Within r2SCAN, the Co-Ni-Pt-Cu compound Co4NiPt4Cu in Cm (external pressure of 6 GPa) is found to have a magnetic moment of 0.99 μ_B/atom.
Within PBE0@PBE, the cadmium zinc sulfide CdZnS2 in P3m1 (-2% equibiaxial strain in (0001)) is found to have a theoretical energy gap of 3.05 eV.
Within PBEsol, AlCo2Mn2Ti2Ge in P-4m2 (using the Ti2Mn2Ir2AlGe cell parameters) is found to have a magnetic moment of 0.11 μ_B/atom.
the rhodium germanide Rh5Ge in C2/m (+3% equibiaxial strain in (001)) was studied in r2SCAN, where its electronic DOS in a window of about ±0.2 eV centered on the Fermi energy equals 1.198 states/eV per atom, its strain energy per atom equals 32.63 meV per atom and its avg. in-plane stress (+ = tension) equals 11.66 GPa.
the Ta-W compound TaW7 in Immm was studied in HISS, where its electronic DOS in a window of about ±0.2 eV centered on the Fermi energy equals 0.235 states/eV per atom.
In the lab, MgSc2S4 (Fd-3m) shows a band gap of 3.0 eV (powder, 300 K, optical). Within PBE0, MgSc2S4 in Fd-3m is found to have a theoretical energy gap of 3.32 eV.
As measured, unstrained Pt3Fe (Pm-3m) has a volume of 14.42 Å³/atom (diffraction). Within MACE-MPA-0 (machine-learned potential), L12 Pt3Fe in Pm-3m (+1.6% uniaxial strain parallel to [111]) (remark: not the ground state) is found to have a cell volume per atom of 15.1 Å³/atom.
MoCsSO6 in P312 was studied in mBEEF, where its largest on-site spin moment equals 0.824 μB.
GeSbSe in C2/m was studied in r2SCAN+D3(BJ) (remark: doubtful: the gap is so narrow that the bands may be inverted), where its me* equals 0.44 mₑ.
the molybdenum iridium silicide MoIrSi in P-62m was studied in r2SCAN, where its cell volume per atom equals 14.2 Å³/atom.
Within HSE06+D3(BJ), C2N2Se4 in P21/c (remark: doubtful: it includes the strain energy of another functional's geometry) is found to have an E_form of 0.48 eV atom⁻¹.
C6H8N3O5Re in P-1 (external pressure of 2 GPa) was studied in optB86b-vdW, where its theoretical direct gap Eg,dir equals 3.196 eV.